Formula  Space group  Functional  Remark  Result  expt.
Sr₂Cu₃Zn₂  C2/m  DFT-r2SCAN  -  energy width ΔE of the hyperbolic window 0.00 eV; average interband dielectric loss factor ε″ over the 800–2500 nm band 32  -
RbCr(SO₄)₂  P-3  r2SCAN+U  -  B/G ratio 1.14; compressional wave velocity 4.56 km s⁻¹; transverse sound velocity 2.90 km s⁻¹; average sound velocity 3.19 km s⁻¹; characteristic Debye temperature Θ 395 K; amorphous limit of the lattice thermal conductivity 1.0 W/m-K  -
Rb2TbTmTe4  P2/m  r2SCAN+rVV10  4f levels left out  calculated lowest direct bandgap 1.58 eV  -
Tl₂SnAs₂O₆  P-3m1  r2SCAN+rVV10  -  electron band mass 0.71 m0  -
Ta₃MoMn₈  P3m1  DFT-r2SCAN  -  E_f -0.05 eV atom⁻¹  -
Sc₂MgAl  Fm-3m  DFT-r2SCAN  -  free-carrier plasma energy without interband screening 3.29 eV; lowest plasmon excitation energy 4.35 eV; interband transition threshold 0.41 eV; transparency window width above the plasmon energy 0.00 eV; plasmonic figure of merit −ε′/ε″ at 633 nm 0.13; solar absorptance at zero transmittance 44 %  -
LaScO₂Te  Cmcm  DFT-r2SCAN  -  E_above_hull 86 meV/atom; cohesive energy 6.32 eV atom⁻¹; mass density 5.78 g/cm^3; E_form (SOC) -3.137 eV atom⁻¹  -
SrCu6Al6  Immm  DFT-r2SCAN  -  real part of the dielectric function at 633 nm -3.4; Im(ε) at 633 nm 19  -
Rb₂YAcSe₄  P2/m  r2SCAN+rVV10  -  electron band mass 0.60 m0  -
LaScAs  P4/nmm  r2SCAN+rVV10  -  average Bader volume of La 27.0 Å^3; average Bader volume of Sc 14.4 Å^3; average Bader volume of As 32.9 Å^3  -
Mn₃Ge  Pm-3n  DFT-r2SCAN  -  calculated band gap 0.00 eV  Mn3Ge (phase not stated): band gap = 0 eV (a metal, no gap)
CaMg₁₄TiO₁₆  Pmmm  r2SCAN+U  -  Mg–O nearest-neighbor distance 2.01 Å; Ti–O nearest-neighbor distance 2.07 Å; Ca–O nearest-neighbor distance 2.14 Å  -
ScNi₂Cu  I4/mmm  DFT-r2SCAN  -  absorptive part of the interband relative permittivity at 3 eV 11; absorptive part of the interband relative permittivity at 5 eV 8.7  -
BaCaMoF₇  P2₁/c  r2SCAN+U  -  electron band mass 29.00 m0  -
Sc5Zr5Ge6  Amm2  DFT-r2SCAN  -  shear elastic modulus 79.4 GPa; modulus of elasticity in tension 192 GPa; Poisson's ratio 0.21; mass density 5.88 g/cm^3; hydrostatic bulk modulus 110 GPa; universal anisotropy index A^U 0.11  -
HfTaGa6  P4/mmm  DFT-r2SCAN  -  L* value 79; color coordinate a* -1; CIE b* -6; CIELAB chroma C* 6  -
Ba2ZrTiO6  Fm-3m  r2SCAN with spin–orbit coupling  -  r2SCAN+SOC band gap 2.79 eV  Ba2ZrTiO6 (alloy, Pm-3m): band gap = 3.3 eV (diffuse reflectance)
ZrPt7Ge2  I4/mmm  DFT-r2SCAN  -  plasma frequency 4.20 eV; root-mean-square Fermi velocity 6.64 ×10⁵ m/s; ρ0 × λ 19.9 ×10⁻¹⁶ Ω m²; lowest free-carrier plasma energy 3.80 eV; maximum plasma frequency 4.39 eV; ρλ along the most favorable axis 18.9 ×10⁻¹⁶ Ω m²  -
HoCuAs₂  P4/nmm  DFT-r2SCAN  -  DOS(EF) 0.19 per eV per atom  -
Ti₃Nb₂Ge₄  Pnma  DFT-r2SCAN  -  ρλ figure of merit along the worst transport axis 55.5 ×10⁻¹⁶ Ω m²  -
BaSc₄Zn₅  P4/mmm  DFT-r2SCAN  -  DOS(EF) 0.70 per eV per atom  -
KAgPaTe₃  Cmcm  r2SCAN+rVV10  -  K-site Vzz 0.139 ×10²¹ V/m²; K-site field-gradient asymmetry parameter 0.95; magnitude of the K quadrupole coupling constant 0.202 MHz; highest NQR transition frequency for K 0.115 MHz; Ag-site Vzz -1.60 ×10²¹ V/m²; Ag-site field-gradient asymmetry parameter 0.06  -
CoPd₆Ag  P4/mmm  DFT-r2SCAN  metallic, and in good metals electrons carry most of the heat  B/G ratio 3.54; compressional wave velocity 4.51 km s⁻¹; transverse sound velocity 2.04 km s⁻¹; average sound velocity 2.30 km s⁻¹; characteristic Debye temperature Θ 279 K; amorphous limit of the lattice thermal conductivity 0.79 W/m-K  -
Zr₆RhTe₂  P-62m  DFT-r2SCAN  -  real part of the dielectric function at 633 nm 2.3; Im(ε) at 633 nm 24  -